Simulation summary

At the HSE06 level, La2ZnRhO6 (space group P2_1/c) shows a maximum atom-resolved spin moment of 0.633 μB. According to r2SCAN, Sr2NiWO6 (space group I4/m) has a maximum atom-resolved spin moment of 1.687 μB. Experimentally, Sr2NiWO6 (I4/m) has an ordered moment of 1.9 μB (for Ni, give or take 0.2, at 1.5 K, by neutron diffraction, on a powder). At the MS0 level, the SrCrF6(11-20) surface (space group R-3m) (film thickness 7.1 Å) shows a maximum atom-resolved spin moment of 1.868 μB. According to HSE06, Cs2Fe2I5Br (space group Cm) has a maximum atom-resolved spin moment of 3.518 μB. At the HSE06 level, a neutral H vacancy in Cs2PdH2 (space group Pnnm) (30-atom cell) (remark: doubtful: the result may have an error that comes from the set-up or the analysis) shows a maximum atom-resolved spin moment of 0.181 μB. At the r2SCAN+rVV10 level, the Na3CrO4(100) surface (space group I-42m) (film thickness 5.0 Å) shows a maximum atom-resolved spin moment of 0.797 μB. At the PBEsol level, the CeCo2Ge2(100) surface (space group I4/mmm) (film thickness 4.0 Å) shows a maximum atom-resolved spin moment of 0.000 μB. According to HSE06, the ErSeO3Cl(010) surface (space group Pnma) (film thickness 6.9 Å) has a maximum atom-resolved spin moment of 2.957 μB. At the HSE06 level, Bi substituting for Si (site 2 of 5) in Sn2Si5 (space group C2/m) (1 in 30) shows a maximum atom-resolved spin moment of 0.079 μB. According to HISS, NiAgCu2 (space group R3m) (remark: doubtful) has a maximum atom-resolved spin moment of 1.153 μB. At the LDA level, ZnCr2SnO6 (space group R3) shows a maximum atom-resolved spin moment of 2.752 μB. At the PBEsol level, Mg3Pr (space group Fm-3m) shows a maximum atom-resolved spin moment of 2.106 μB.